Computed values

With LDA, we obtain for C11H6ClO3P (space group P-1) a mean atomic volume of 10.2 Å3/atom. Experimentally, C11H6ClO3P (P-1) has a volume of 11.48 Å³/atom (143 K, diffraction).
Calculations on Sc6IrCo5 (space group Cmmm) with r2SCAN (remark: doubtful) yield a mean atomic volume of 15.7 Å3/atom.
Calculations on Ag2Cu3Al5 (space group Cm) (-1.6% biaxial strain in the (100) plane) with r2SCAN yield a mean atomic volume of 14.9 Å3/atom.
With HSE06, we obtain for Mg4Pd6SnPb (space group C2/m) a mean atomic volume of 16.8 Å3/atom.
Calculations on InTlF6 (space group R-3) with r2SCAN (remark: doubtful: it relaxed to a cell whose proportions differ from the given one's by over 8%) yield a mean atomic volume of 15.0 Å3/atom.
With MACE-MPA-0 (machine-learned potential), we obtain for CuScSeTe (space group R3m) (-3% strain applied along the [11-20] axis) a mean atomic volume of 27.2 Å3/atom.
With PBEsol, we obtain for Na2O8IBr (space group I-4m2) a mean atomic volume of 15.7 Å3/atom.
Calculations on BaSrNi6 (space group R-3m) with PET-OMat-S (machine-learned potential) yield a mean atomic volume of 18.9 Å3/atom.
Calculations on TaMnNiRh (space group I-4m2) with PBEsol yield a mean atomic volume of 13.2 Å3/atom.
Calculations on gallium arsenate (GaAsO4) (space group C2221) with HSE06 yield a mean atomic volume of 15.8 Å3/atom. In the lab, GaAsO4 (P3121) shows a volume of 13.61 Å³/atom (173 K, diffraction).
Calculations on SnGe3Se3Te (space group Amm2) (under biaxial strain of +2% in the (100) plane) with LDA yield a mean atomic volume of 24.3 Å3/atom.
With PBEsol, we obtain for Pt3S3TeSe2 (space group Cm) (+1.6% biaxial strain in the (001) plane) a mean atomic volume of 20.8 Å3/atom.
Calculations on Y4Hf2As5P (space group Cm) (-2.4% strain applied along the [010] axis) with PBEsol yield a mean atomic volume of 21.4 Å3/atom.
With PBEsol, we obtain for TaV2Rh3Ni6 (space group C2/m) (under biaxial strain of +4.5% in the (100) plane) a mean atomic volume of 12.7 Å3/atom.
Calculations on PbTe2 (space group I4/mcm) with r2SCAN yield a mean atomic volume of 33.6 Å3/atom.
Calculations on Sc5Ag4In (space group P4/mmm) with mBEEF yield a mean atomic volume of 20.6 Å3/atom.
Calculations on Cd3HgS4 (space group Amm2) with Stillinger-Weber (force field) yield a mean atomic volume of 24.9 Å3/atom.
Calculations on Ta7Cr (space group I4/mmm) with PBEsol yield a mean atomic volume of 16.9 Å3/atom.
With PBEsol, we obtain for CaPtSe3 (space group P63/mmc) a mean atomic volume of 24.2 Å3/atom.
Calculations on mercurous iodide (HgI) (space group I4/mmm) (at 0.5 GPa) with rev-vdW-DF2 yield a mean atomic volume of 34.6 Å3/atom. In experiments on HgI (I4/mmm) at ambient pressure, the volume is 35.39 Å³/atom (diffraction).
With optPBE-vdW, we obtain for MnNi2 (space group Cm) a mean atomic volume of 11.5 Å3/atom.
With rVV10, we obtain for hcp Ar (space group P63/mmc) a mean atomic volume of 33.7 Å3/atom.
With PBEsol, we obtain for Sc3RhGaAl2SnGe (space group Ima2) a mean atomic volume of 18.0 Å3/atom.
With PBEsol, we obtain for YMn2Ga2 (space group I4/mmm) (remark: not the ground state) a mean atomic volume of 16.6 Å3/atom.
Calculations on AgC5N6H3 (space group P21/c) (+2.4% strain applied along the [001] axis) with LDA yield a mean atomic volume of 9.7 Å3/atom. Experimentally, unstrained AgC5N6H3 (P21/c) has a volume of 10.72 Å³/atom (273 K, diffraction).
Calculations on Pb2Cd2SSe3 (space group Cm) (at 4.5 GPa) with HSE06 yield a mean atomic volume of 23.8 Å3/atom.
Calculations on SrWNiAs2 (space group I-4m2) with MACE-MPA-0 (machine-learned potential) yield a mean atomic volume of 20.3 Å3/atom.
Calculations on SnPt2S4Se2 (space group P3m1) with PET-MAD-S 1.6+D3(BJ) (machine-learned potential) yield a mean atomic volume of 20.7 Å3/atom.
With PBE, we obtain for YNi2Al3 (space group P6/mmm) a mean atomic volume of 15.9 Å3/atom.
With r²SCAN+D3(BJ)-ATM, we obtain for Ti2IrAl5 (space group C2/m) a mean atomic volume of 15.1 Å3/atom.
With r2SCAN, we obtain for TiNb2C2 (space group P4/mbm) a mean atomic volume of 11.6 Å3/atom.
Calculations on NO2 (space group P-1) (at 6 GPa) with HSE06+D3 yield a mean atomic volume of 10.4 Å3/atom. Experimentally, NO2 (P21/c) at ambient pressure has a volume of 13.54 Å³/atom (228 K, diffraction).